InBPSb (R3m), -1.5% uniaxial strain along [0001] | B1WC | calculated bandgap 1.26 eV
GeV3C3Sn (Amm2) | HISS | calculated bandgap 0.00 eV
VTaNbC3 (C2) | HSE12s | calculated bandgap 0.00 eV
LaCu2Al (P63/mmc) | HSE06 | calculated bandgap 0.00 eV
Ba2ZrGeO6 (Fm-3m), fixed Ba2ZrSnO6 cell | DD-RSH-CAM+SOC | calculated bandgap 5.78 eV
Nb6AlIn2C3 (Cm) | r²SCAN+SOC | calculated bandgap 0.00 eV
Gd2In (P63/mmc) | PBEsol | calculated bandgap 0.00 eV
LiS8 (P-1) | rVV10 | calculated bandgap 0.00 eV
beryllium telluride (BeTe) (F-43m), -1.5% uniaxial deformation along [001] | HSE06 | calculated bandgap 2.53 eV [measured: unstrained BeTe (F-43m): band gap = 2.8 eV (indirect)]
K2CdBr2Cl2 (C2/m), -0.75% equibiaxial strain in (001) | HSE06 | calculated bandgap 4.54 eV
TiNiSi4 (R-3m), +1.5% uniaxial strain along [11-20] | HSE06 | calculated bandgap 0.00 eV
Al2In2PAsSb2 (Fmm2), -2% uniaxial deformation along [100] | r²SCAN+D3(BJ) | calculated bandgap 0.43 eV
HfZr4Se10 (P-3m1) | N12 | calculated bandgap 0.31 eV
Hf3Fe2Ni (P4/mmm) | HISS | calculated bandgap 0.00 eV
Li2Ba2ZrS5 (C2/m) | optB88-vdW | calculated bandgap 1.03 eV
β-tellurium trioxide, -1.5% uniaxial deformation along [0001] | mTASK | calculated bandgap 2.64 eV [measured: unstrained TeO3 (VF3-type rhombohedral (phase I, beta-TeO3), R-3c): band gap = 3.25 eV (powder)]
PtAl6 (C2/m) | HSE06 | calculated bandgap 0.00 eV
sodium orthovanadate (Na3VO4) (P-43m) | DSH | calculated bandgap 7.96 eV
Pd3Pt (I4/mmm), fixed Rh3Pt cell | WC | calculated bandgap 0.00 eV
Y2ZrO5 (Cmc21), on the lattice of Bi2ZrO5 | HSE06 | calculated bandgap 4.79 eV
Cu2Sb-type manganese aluminum germanide (P4/nmm), +2% uniaxial deformation along [001] | vdW-DF-cx | calculated bandgap 0.00 eV [measured: unstrained MnAlGe (P4/nmm): band gap = 0 eV (metallic, no gap)]
wolframite-type scandium niobate | ωB97X | calculated bandgap 10.30 eV [measured: band gap = 4.8 eV (monoclinic wolframite-type, powder, UV-vis diffuse reflectance)]
trigonal selenium (P3121), under biaxial strain of -2.25% in the (10-10) plane, other dimensions fixed | r²SCAN+D3(BJ) | calculated bandgap 1.18 eV [measured: unstrained Se (P3121): band gap = 1.89 eV (300 K)]
Mo (Im-3m), +1.5% uniaxial strain along [001] | HSE06 | calculated bandgap 0.00 eV [measured: unstrained Mo (Im-3m): band gap = 0 eV (a metal, no gap)]